Simulation summary

When orthorhombic Sr2Co2ScN3 (space group Cmc21) is calculated with r²SCAN, the mass per unit volume is 4.77 g cm⁻³, the decomposition energy ΔEd (compound minus competing phases) is 72 meV per atom and the cohesive energy per atom is 4.85 eV atom⁻¹.
When tetragonal V2Fe4BeSi (211) (space group P4/mmm) (without spin polarization) is calculated with r²SCAN, the surface energy γ is 3.80 J m⁻².
We ran r²SCAN on orthorhombic Ni2Cu (space group Immm) and found that its shear modulus G is 82 GPa and its elastic modulus is 216 GPa.
We ran r2SCAN+rVV10 on monoclinic Sc3Se5 (space group C2/m) and found that its mass per unit volume is 4.59 g cm⁻³, its decomposition energy ΔEd (compound minus competing phases) is 39 meV per atom and its cohesive energy per atom is 5.08 eV atom⁻¹.
Measurements on TaSe2 (P63/mmc) find a band gap of 0 eV (a metal, no gap). When trigonal TaSe2 (space group P-3m1) (without spin polarization) is calculated with r2SCAN+rVV10, the calculated electronic band gap is 0.00 eV.
We ran r2SCAN+U+rVV10 on YCoSbO6 (space group P-1) and found that its enthalpy of formation is -1.98 eV atom⁻¹.
We ran HSE06 on Ba2InV3O11 (space group P21/c) and found that its net magnetic moment μ is 0.00 μB per atom.
When cubic LiNi2O4 (100) (space group Fd-3m) is calculated with r²SCAN, the surface energy γ is 0.89 J m⁻².